Computed values

Calculations on ZnHg3Se4 (I-42m) with DFT-HSE06 yield a volume of 27.7 Å³/atom.
Calculations on La2Mn2O3Se2 (I4/mmm) with DFT-HSE06 yield a largest atomic moment of 4.02 μB, a magnetisation of 0.00 T and a lead of parallel spins over the best other order of -143 meV per magnetic atom. Experiment gives it an ordered moment of 4.15 μB (for Mn, at 6 K, by neutron powder diffraction).
Calculations on SrLaInSeS3 (Pnma) with r²SCAN+rVV10 yield a density of 4.92 g/cm³ and a cohesive energy of 4.83 eV/atom.
Calculations on Mo6ThAs2Te6 (R-3) with DFT-r2SCAN yield a bulk modulus of 75 GPa.
With r²SCANh, we obtain for Ti16PtZn15O48 (P1) an energy of formation of -2.64 eV/atom.
With DFT-r2SCAN, we obtain for Os4ThNa2Si2P2 (I4/mmm) a net moment of 0.00 μB/atom.
With DFT-r2SCAN, we obtain for Y4SiTe4 (I4/m) a volume of 31.8 Å³/atom.
With DFT-r2SCAN, we obtain for SrSiN2 (C2/c) a net moment of 0.00 μB/atom.
With DFT-r2SCAN, we obtain for the (021) surface of Sn7Ga15ScNiO40 (Pm) (ISPIN = 1) (remark: may be polar) a surface energy of 1.03 J/m2.
With r²SCAN+U, we obtain for Sc2V3O6 (Pnma) a volume of 11.1 Å³/atom.
With DFT-HSE06, we obtain for CuNbSe2 (P63mc) a calculated band gap of 0.27 eV.
With DFT-r2SCAN, we obtain for the (10-10) surface of Bi3InZr5 (P63/mcm) a work function of 4.07 eV.